DFT results

Formula	Symmetry	System	Method	Volume [Å³/atom]	experiment
GaAl3N4	P3m1	-	r²SCAN	10.8	-
InB4Sb5	R3m	-	GGA-PBEsol	20.9	-
SnHgSeTe	P4/mmm	-	GGA-PBE	29.0	-
sulfuric acid	P212121	-	r2SCAN+D3(BJ)	9.9	H2SO4 (C2/c): volume 11.15 Å³/atom (diffraction)
La2WMoN6	Pmm2	-	GGA-PBE	13.9	-
Na2PtO2	Immm	+1.2% (001) biaxial strain	GGA-PBE	14.3	unstrained Na2PtO2 (Immm): volume 13.71 Å³/atom (diffraction)
PdRuSi2	P21/m	+2% (001) biaxial strain	MACE-MPA-0 (machine-learned potential)	14.6	-
Ga3AlAs4	Amm2	-	MACE-MPA-0 (machine-learned potential)	23.6	-
BaClI	F-43m	-	GGA-PBE	41.8	-
InGaNSb	R3m	-	GGA-PBE	22.5	-
Sn3GeO8	Pmmm	-	GGA-PBE	11.9	-
Au3Ag3In2	P-6m2	-	GGA-PBEsol	17.9	-
ReZn	Pm-3m	-	MACE-MPA-0 (machine-learned potential)	14.1	-
titanium dioxide	Pnma	-	SevenNet-l3i5 (machine-learned potential)	17.1	TiO2 (P42/mnm): volume 10.40 Å³/atom (diffraction)
Ag3Bi2SbS6	P-3m1	-	GGA-PBE	22.2	-
HfSi4C5	R3m	-	PET-MAD-S 1.6 (machine-learned potential)	11.4	-
Pb2SbBr	P3m1	-0.75% (0001) biaxial strain	GGA-PBE	39.3	-
1T-tin diselenide	-	-	r2SCAN+rVV10	26.3	volume 25.64 Å³/atom (diffraction)
BaSrZr2O6	Pmm2	[001] axis strained uniaxially by -2.4%	rigid-ion Morse (force field)	14.3	-
GaAlSb2	R3m	-	PET-OMAD-S (machine-learned potential)	28.8	-
SrCaAsBr	P4/mmm	-	PET-MAD-S 1.6 (machine-learned potential)	29.4	-
Sn2Ge2SSe2Te	Pm	at 1.5 GPa	rev-vdW-DF2	25.1	-
Co4GeSi3	R3	at 1.5 gigapascals	GGA-PBE	11.2	-
CuGaS2	P3m1	-	GGA-PBE	19.7	CuGaS2 (I-42d): volume 18.75 Å³/atom (diffraction)
BiScSe2Te	R3m	-	DFT-LDA	26.6	-
Ga5AlP6	Pm	-1.5% (001) biaxial strain	GGA-PBEsol	19.7	-
Ru2PtCoAl	I4mm	-	GGA-PBEsol	13.2	-
ZrTi3O8	P-4m2	-	rev-vdW-DF2	12.2	-
Zn2InPO2	I4/mmm	-	GGA-PBEsol	14.7	-
NiAs-type nickel bismuthide	-	[0001] axis strained uniaxially by -2%	r²SCAN	19.1	-
rock-salt PbTe	Fm-3m	+1.2% uniaxial strain along [001]	GGA-PBEsol	33.6	unstrained PbTe (Fm-3m): volume 33.60 Å³/atom (diffraction)
CsCl-type CuZr	-	[110] axis strained uniaxially by +1%	r²SCAN	17.3	-